Calculations on alpha-CsSnI3 (Pm-3m) with HSE06@PBE yield a calculated lowest direct band-gap energy E_dir of 0.955 eV. Calculations on Ge3C (C2/m) with r²SCAN yield a mean atomic volume of 17 Å3/atom. Calculations on a sheet of zirconium selenide (ZrSe2) with HSE yield a VBM depth below vacuum of 6.0 eV. Calculations on Zr3HfC2N2 (Cm) (under biaxial strain of -3% in the (001) plane) with LDA yield a total energy per atom referenced to zero strain of 43.65 meV/atom and a direction-averaged in-plane stress σip (positive for tension) of -20.18 GPa. Calculations on Ga2In2S2TeSe (P3m1) with HSE (remark: doubtful: it includes the strain energy of another functional's geometry) yield a ΔE relative to the P31m configuration of 8.325 meV/atom. Calculations on Ni3BSi (I4/mcm) with GGA-PBE yield a net magnetization of 0.0 μB/atom. With r²SCAN+rVV10, we obtain for barium gallium hydride (BaGa2H2) (P-3m1) a density of electronic states g(E) within roughly 0.2 eV on either side of the Fermi level of 0.042 states/eV per atom. With PBE+U, we obtain for rubidium manganese indium fluoride (RbMnInF6) (Imma) a net magnetization of 0.0 μB/atom. With r²SCAN, we obtain for strontium tin zirconium oxide (Sr2SnZrO6) (Fm-3m) a mass density of 5.766 g/cm3, an avg. NN distance rNN of 2.215 angstrom, an a-axis lattice constant of 8.214 angstrom and a Sn-site bond length averaged over the 6 nearest neighbours of 2.040 angstrom. With revTPSS, we obtain for PtSi (P63/mmc) a density of electronic states g(E) within roughly 0.2 eV on either side of the Fermi level of 0.347 states/eV per atom, an average Fermi velocity of 9.209 10⁵ m/s and a total energy with respect to the Pnma structure of 134.9 meV/atom. Calculations on tungsten platinum oxide (WPtO4) (Cmmm) with GGA-PBEsol yield a mean atomic volume of 11 Å3/atom. Calculations on PbSiO3 (Pm-3m) (cell parameters taken from PbGeO3) with vdW-DF2 yield a bulk modulus K of 68 GPa. In experiments on unstrained PbSiO3 (P2/c), the bulk modulus is 52 GPa (synchrotron X-ray diffraction in a diamond anvil cell with helium).